Simulation summary

## AlFe7 (space group I4/mmm), +1.2% (001) biaxial strain
HSE06 results
net magnetic moment: 2.3 μB per atom

## AuCaP (space group I-4m2)
PBEsol results
remark: without LO-TO splitting
highest zone-center phonon frequency: 361 cm⁻¹

## BiPSb2 (space group I-42d)
PBEsol results
remark: doubtful
density of states within about 0.2 eV of the Fermi level: 0.570 states/eV per atom

## CrInNi2 (space group Pm-3m)
r²SCAN results
remark: doubtful: it includes the strain energy of another functional's geometry
formation energy: 0.0 eV per atom

## NbTa6W5 (space group Immm), -1% (001) biaxial strain
PBEsol results
computed band gap: 0.0 eV

## Al4InN7Y2 (space group R3m)
HSE06 results
computed band gap: 2.5 eV

## InLuSr2Te4 (space group P2/m), at a pressure of 3 GPa
r²SCAN results
reflectance at 589 nm: 31.09 %
refractive index at 589 nm: 3.361
extinction coefficient at 589 nm: 0.700
refractive index at 193 nm: 1.275
extinction coefficient at 193 nm: 2.213

## AlBiBr6 (space group R-3)
r²SCAN results
mean electron effective mass: 0.90 electron masses

## BGa4NP4 (space group R3m)
r²SCAN results
remark: doubtful: the gap is so narrow that the bands may be crossed or inverted
computed smallest direct gap: 0.103 eV

## V3Zn2 (space group I4/mmm), uniaxially strained by +1.5% along [110]
PET-MAD-S 1.6 (machine-learned potential) results
volume: 13 Å³ per atom

## Cu2NiO2 (space group C2/c), parallel spin alignment
PBEsol+SOC results
largest spin moment on one atom: 1.326 μB
largest orbital moment on one atom, in size: 0.144 μB

## ErGa4Ti2 (space group I4/mmm)
MS-B86bl results
net magnetic moment: 0.4 μB per atom
expt.: saturation moment per atom = 1.286 μB (magnetisation)

## HfNi7 (space group P-6m2)
PBEsol results
density of states within about 0.2 eV of the Fermi level: 1.573 states/eV per atom
spin polarisation near the Fermi level: -39.54 %
largest spin moment on one atom: 0.277 μB

## Zr3Se2 (space group I4/mmm)
r2SCAN+D3(BJ)-ATM results
density of states within about 0.2 eV of the Fermi level: 0.314 states/eV per atom

## AgPt5Si (space group P4/mmm)
LDA results
density of states within about 0.2 eV of the Fermi level: 0.757 states/eV per atom

## Ti6RuRh (space group I4/mmm)
r²SCAN results
elastic constant C33: 202.8 GPa
elastic constant C44: 79.05 GPa
Poisson's ratio (Hill average): 0.300
longitudinal speed of sound in a polycrystal: 6.141 km/s
transverse speed of sound in a polycrystal: 3.281 km/s
elastic Debye temperature: 435.3 K